Computed values

formula & space group & system & theory & result & experiment \\
\hline
NaNiO2 & P21/c & - & BEEF-vdW & density of states within about 0.4 eV of the Fermi level 0.286 states/eV per atom; spin polarisation near the Fermi level 85.91 %; largest spin moment on one atom 0.739 μB & NaNiO2 (monoclinic Jahn-Teller distorted layered structure, C2/m): ordered moment 1 μB (powder, for Ni, neutron diffraction) \\
ZrPt6Si4 & P-6m2 & - & DFT (r2SCAN) & density of states within about 0.4 eV of the Fermi level 0.318 states/eV per atom & - \\
Ba10CaLa & I4/mmm & (100) biaxial strain, ε = +1% & hybrid DFT (HSE06) & density of states within about 0.4 eV of the Fermi level 1.288 states/eV per atom; energy relative to the unstrained cell 0.672 meV/atom; mean in-plane stress, positive in tension 0.173 GPa & - \\
Al2B5N6P & R3m & under biaxial strain of +3% in the (0001) plane, other dimensions fixed & DFT-PBEsol & density of states within about 0.4 eV of the Fermi level 0.034 states/eV per atom; energy relative to the unstrained cell 24.00 meV/atom; mean in-plane stress, positive in tension 15.48 GPa & - \\